Calculated properties

Cd2Zn3S4Se (Cm), neutral Zn-on-Cd antisite (next to 3 S and 1 Se), 30-atom cell | PBE | calculated widest gap near the Fermi level 0.663 eV | calculated gap between filled and empty levels 0.663 eV
HfSi5C6 (Pm, #6), N dopant on a C site (NC) (site 2 of 6), 1 in every 12 substituted | PBEsol | calculated widest gap near the Fermi level 0.918 eV | calculated gap between filled and empty levels 0.000 eV
GeSi2N4 (Pm, #6) | PBE+D3 | calculated widest gap near the Fermi level 3.720 eV | calculated gap between filled and empty levels 3.720 eV
GaInO3 (R3, #146) | PBE0 | calculated widest gap near the Fermi level 4.040 eV | calculated gap between filled and empty levels 4.040 eV; vs observed: GaInO3 (β-Ga2O3 type, C2/m): band gap 3.3 eV (approximate)
demicheleite-(Cl) (BiSCl) (Pnma), neutral Cl interstitial, 24-atom cell | PBE+D3(BJ) | calculated widest gap near the Fermi level 1.552 eV | calculated gap between filled and empty levels 0.000 eV; vs observed: undoped BiSCl (Pnma): band gap 1.9 eV (powder)
ScCu2AlO4 (P-3m1, #164) | PBE | calculated widest gap near the Fermi level 1.774 eV | calculated gap between filled and empty levels 1.774 eV
ScGaAlN3 (P3m1, #156), neutral Ga-site vacancy (VGa), 24-atom host supercell | HSE06 | calculated widest gap near the Fermi level 1.883 eV | net spin moment of the cell 2.998 μB | largest spin moment on one atom 0.325 μB
Ge4SSe2Te (Pm), neutral Te-on-S antisite, 32-atom cell | PBE0@PBE | calculated widest gap near the Fermi level 1.353 eV | calculated gap between filled and empty levels 1.353 eV
SnGe3Si2N8 (Pm, #6), neutral antisite Sn on the Si sublattice (SnSi) (site 2 of 2), 28-atom host supercell | PBE | calculated widest gap near the Fermi level 1.895 eV | calculated gap between filled and empty levels 1.895 eV
β-trisilicon tetranitride, Se dopant on a N site (SeN) (site 2 of 2), 1 in every 16 substituted | GFN1-xTB (tight binding) (remark: doubtful) | calculated widest gap near the Fermi level 2.624 eV; vs observed: undoped Si3N4 (amorphous): band gap 5.0 eV (stoichiometric)
rock-salt CsCl (Fm-3m), Te substituting for Cl, 1 in 16 | HSE06 | calculated widest gap near the Fermi level 3.033 eV | calculated gap between filled and empty levels 1.206 eV | net spin moment of the cell 1 μB | largest spin moment on one atom 0.468 μB; vs observed: undoped CsCl (Pm-3m): band gap 8.3 eV
GeSiS4 (I-4, #82), P dopant on a S site (PS), 1 in every 20 substituted | LDA | calculated widest gap near the Fermi level 1.151 eV | calculated gap between filled and empty levels 0.439 eV